DFT results

With DFT (PBEsol), we obtain for triclinic ZnCd2Al2S6 in P1 a volume per atom of 22.6 Å^3/atom. With PET-OMat-S (machine-learned potential), we obtain for tetragonal ordered Mg0.5Zn0.5Te in P-4m2 a volume per atom of 32.0 Å^3/atom. Calculations on tetragonal CrNi2Pd in P4/mmm with DFT (r2SCAN) yield a volume per atom of 12.3 Å^3/atom. Calculations on monoclinic Mg3CdSSeTe2 in Cm (at 2 GPa) with DFT (LDA) yield a volume per atom of 27.5 Å^3/atom. With DFT (r2SCAN), we obtain for LuGaB2O6 in R-3 a volume per atom of 9.9 Å^3/atom. With DFT (r2SCAN), we obtain for rhombohedral NaBiHf2O6 in R3 (+2% uniaxial strain along [11-20]) a volume per atom of 13.5 Å^3/atom. Calculations on B5N4As in Imm2 with DFT (r2SCAN) yield a volume per atom of 7.2 Å^3/atom. With Tersoff (force field), we obtain for orthorhombic tridymite (SiO2) in C2221 (+1.6% uniaxial strain along [100]) a volume per atom of 15.9 Å^3/atom. Experimentally, unstrained SiO2 (C2221) has a volume of 15.08 Å³/atom (diffraction). Calculations on tetragonal TiTaZrAl5 in P4/mmm with DFT (r2SCAN) yield a volume per atom of 16.7 Å^3/atom. Calculations on bcc Cu with MEAM (force field) yield a volume per atom of 11.6 Å^3/atom. In experiments on Cu (Fm-3m), the volume is 11.79 Å³/atom (293 K, diffraction). With DFT (PBEsol), we obtain for TlAsF6 in R-3 a volume per atom of 15.7 Å^3/atom. Calculations on trigonal Rh2In3 in P-3m1 (-0.8% uniaxial strain along [0001]) with PET-OMat-S (machine-learned potential) yield a volume per atom of 19.7 Å^3/atom. Calculations on Tl3AsSe3 in R3m with DFT (PBEsol) yield a volume per atom of 27.8 Å^3/atom. Measurements on Tl3AsSe3 (R3m) find a volume of 28.50 Å³/atom (diffraction). With PET-OMat-S (machine-learned potential), we obtain for Ta2CN in P3m1 a volume per atom of 13.7 Å^3/atom. Calculations on tetragonal ordered Ta0.75Nb0.25Pd in I4/mmm with DFT (r2SCAN) yield a volume per atom of 16.1 Å^3/atom. With rSCAN, we obtain for LaMgAg in I4/mmm a volume per atom of 26.2 Å^3/atom.